Computed values

Compound, Symmetry, System, Method, Remark, Result, experiment
NiCr2O4, Fd-3m, -, r2SCAN+D3, D3 may have made this false, V/N 10.2 Å3/atom, "volume = 10.24 Å³/atom (302 K, diffraction)"
orthorhombic CsOH, "Cmc2₁, No. 36", -, r2SCAN+D3, -, V/N 18.1 Å3/atom, -
delafossite CuCrO₂, -, -, BLYP, -, V/N 11.5 Å3/atom, volume = 10.91 Å³/atom (diffraction)
orthorhombic NaIn(TeO₃)₂, "Pbca, No. 61", -, HSEsol, -, V/N 14.6 Å3/atom, "volume = 14.96 Å³/atom (298 K, diffraction)"
tetragonal TlS, "I4/mcm, No. 140", at the r2SCAN+rVV10 geometry, mTASK, -, calculated direct gap Eg^dir 1.92 eV, "TlS (TlS II, α-NaFeO2 type, R-3m): optical gap = 1.0 eV (298 K, high-pressure phase retained at ambient pressure, uncertainty 0.1 eV, optical absorption)"
monoclinic W₁₈O₄₉, "P2/m, No. 10", -, r2SCAN, -, E_coh 6.50 eV/atom, -
trigonal Rb₃Sb₂Br₉, "P3̄m1, No. 164", -, LDA, -, V/N 33.1 Å3/atom, volume = 37.89 Å³/atom (diffraction)
CrOCl, Pmmn, -, B3LYP, it relaxed far from the starting structure, V/N 24.5 Å3/atom, -
A15 Nb₃Ir, -, -, BEEF-vdW, -, lattice parameter a 5.171 Å, a = 5.135 Å (experimental value quoted from ICSD 640833)
Ta₂AlC MAX phase, "P6₃/mmc, No. 194", -, MS2, -, lattice parameter a 3.067 Å; unit-cell parameter c 13.853 Å, "a = 3.08 Å (powder, X-ray diffraction)"
Li4GeS4, Pnma, -, r2SCAN, -, E_coh 3.66 eV/atom, -
elpasolite Cs₂AgBiBr₆, -, -, optB86b-vdW, -, C33 45.9 GPa; C44 7.7 GPa; C66 7.7 GPa, "C44 = 8.56 GPa (single crystal, inelastic X-ray scattering)"
EuGa2Se4, Fddd, -, r2SCAN+D3, -, lattice parameter a 12.747 Å; lattice constant b 21.223 Å; unit-cell parameter c 21.428 Å, "a = 12.736, b = 21.336, c = 21.579 Å (diffraction, on the paper's own axes)"
SbSBr, Pnma, -, revPBE, it relaxed far from the starting structure, V/N 44.1 Å3/atom, volume = 26.01 Å³/atom (diffraction)
tetragonal Fe₂As, "P4/nmm, No. 129", -, r2SCAN+D4, -, P-wave velocity 4.53 km/s; shear wave velocity 2.09 km/s; TD 289 K, "Debye temperature = 296 K (polycrystal, calorimetric, low-temperature specific heat)"
hexagonal BaMnO₃, "P6₃mc, No. 186", -, revPBE, -, static εr 30.5, -
rhombohedral Ca₂N, "R3̄m, No. 166", -, SCAN, -, lattice parameter a 3.583 Å; unit-cell parameter c 19.222 Å, a = 3.62 Å
YCrO4, I41/amd, -, B3LYP, -, formation energy -2.82 eV/atom, -
hexagonal Sc₅Sn₃, "P6₃/mcm, No. 193", -, r2SCAN+D4, -, formation energy -0.78 eV/atom, -
antifluorite K2Se, Fm-3m, -, optB86b-vdW, -, V/N 37.1 Å3/atom, volume = 37.69 Å³/atom (diffraction)
α-Ce₃Al, -, -, LAK, -, V/N 30.3 Å3/atom, volume = 29.27 Å³/atom (diffraction)
orthorhombic BaNiF₄, "Cmc2₁, No. 36", -, HSE06, -, calculated band gap Eg 6.23 eV, -
MgAl2O4 spinel, Fd-3m, -, MS2, -, bulk modulus 200 GPa, "bulk modulus = 197 GPa (spinel, adiabatic)"
orthorhombic Tl₃PS₄, "Pnma, No. 62", -, rVV10, -, formation energy -0.45 eV/atom, -